{"compound": "CaLiGa3", "space_group": "I-4m2", "method": "HSE06", "mean atomic volume [Å3/atom]": 20}
{"compound": "Ag3 Cu2 La6 Zn1", "space_group": "I4mm", "method": "r²SCAN", "mean atomic volume [Å3/atom]": 26}
{"compound": "H1 K1 P1", "space_group": "P1", "system": "+1.5% uniaxial deformation along [100]", "method": "PET-OMat-S (machine-learned potential)", "mean atomic volume [Å3/atom]": 27}
{"compound": "Al2 Co1 Mn1 Pt2 Ti2", "space_group": "P-4m2", "method": "HSE06", "remark": "doubtful", "mean atomic volume [Å3/atom]": 14}
{"compound": "Au1 Br2 Cl1 K2 Rb2", "space_group": "P2/m", "system": "+3.6% (001) biaxial strain", "method": "PET-OMAD-S (machine-learned potential)", "mean atomic volume [Å3/atom]": 38}
{"compound": "Ca2 Cl6 Pb1", "space_group": "P-31m", "system": "-0.75% (0001) biaxial strain", "method": "vdW-DF-cx", "mean atomic volume [Å3/atom]": 29}
{"compound": "As2 O3", "space_group": "R3m", "system": "-3% uniaxial deformation along [1-100]", "method": "SCAN+rVV10", "mean atomic volume [Å3/atom]": 18, "measured": "unstrained As2 O3 (P21/c): volume 16.25 Å³/atom (100 K, diffraction)"}
{"compound": "Cr1 Ir2 Zn1", "space_group": "P4/mmm", "method": "r²SCAN", "mean atomic volume [Å3/atom]": 13}
{"compound": "Ga5 In3 S3 Se5", "space_group": "P3m1", "system": "pressurized to 0.5 GPa", "method": "PET-MAD-S 1.6+D3(BJ) (machine-learned potential)", "mean atomic volume [Å3/atom]": 25}
{"compound": "SrCd2P2", "space_group": "P-3m1", "method": "SevenNet-0 (machine-learned potential)", "mean atomic volume [Å3/atom]": 24}
{"compound": "CrCoFe6Pt2Ni6", "space_group": "Cm", "method": "PBEsol", "remark": "doubtful", "mean atomic volume [Å3/atom]": 11}
{"compound": "calcite-type MnCO3", "system": "+2% uniaxial deformation along [0001]", "method": "PBEsol", "mean atomic volume [Å3/atom]": 10, "measured": "unstrained MnCO3 (R-3c): volume 10.32 Å³/atom (diffraction)"}
{"compound": "ZrCu3S4", "space_group": "P-43m", "system": "-0.5% biaxial strain in the (001) plane", "method": "r²SCAN", "mean atomic volume [Å3/atom]": 21}
{"compound": "Al6 Ni1 Pt1 Ti4", "space_group": "Imm2", "system": "-0.5% (001) biaxial strain", "method": "MACE-MPA-0 (machine-learned potential)", "mean atomic volume [Å3/atom]": 15}
{"compound": "Ti5Fe4Au", "space_group": "P4/mmm", "method": "PBEsol", "mean atomic volume [Å3/atom]": 13}
{"compound": "CrB-type VB", "space_group": "Cmcm", "system": "-2.25% uniaxial deformation along [100]", "method": "PBEsol", "mean atomic volume [Å3/atom]": 9, "measured": "unstrained VB (Cmcm): volume 9.16 Å³/atom (295 K, diffraction)"}